Compound  Symmetry  Method  Remark  Enthalpy of formation [eV atom⁻¹]  lab value
antiperovskite Ti3InC  Pm-3m  PBEsol  -  -0.63  -
ZrV2B6  R-3m  r2SCAN  doubtful: it includes the strain energy of another functional's geometry  -0.76  -
InAuPdSn  P3m1  PBE  -  -0.28  -
Sn3PbTe4  Pm-3m  PET-OMAD-S (machine-learned potential)  -  -0.31  -
ordered Sn0.25Si0.75  P3m1  LAK  -  0.20  -
ZrNbN2  P-6m2  PET-OMAD-S (machine-learned potential)  -  -1.64  -
MoAl2  P6/mmm  PET-OMat-S (machine-learned potential)  -  -0.15  -
In2AlPSb2  I-4m2  PBEsol  -  -0.10  -
ordered Mo0.5W0.5C  R-3m  PET-MAD-S 1.6 (machine-learned potential)  -  0.17  -
L12 Pt3Sn  -  PBEsol  -  -0.40  formation enthalpy = -200.8 kJ/mol (298 K, direct calorimetry)
NbWRhAl  P4mm  r2SCAN  -  -0.30  -
AlIn2N2P  I-4m2  PBE  doubtful: it includes the strain energy of another functional's geometry  -0.24  -
ordered Cs0.75Rb0.25H  Pm-3m  PET-OMAD-S (machine-learned potential)  -  -0.19  -
NbTiMo2  Fm-3m  PBEsol  -  -0.10  -
LiCo2Ge  Fm-3m  SCAN  -  -0.19  -
YScInN3  P3m1  PBEsol  -  -1.25  -
NiRu2Al  F-43m  PBE  doubtful: it includes the strain energy of another functional's geometry  -0.08  -
LiMgPtSn  F-43m  PET-OMAD-S (machine-learned potential)  -  -0.68  -
TiWC  P3m1  r2SCAN  -  -0.56  -
Ca4SO3  Pm-3m  r²SCAN+D3(BJ)  doubtful: it includes the strain energy of another functional's geometry  -2.82  -
Ru2RhPt  I4/mmm  SevenNet-l3i5 (machine-learned potential)  -  0.04  -
β-BaCu2S2  -  r²SCAN+rVV10  doubtful: it includes the strain energy of another functional's geometry  -1.18  -
Cr3Si-type V3Pt  -  MACE-MPA-0 (machine-learned potential)  -  -0.43  -
HfSiC2  P-4m2  PBEsol  -  0.02  -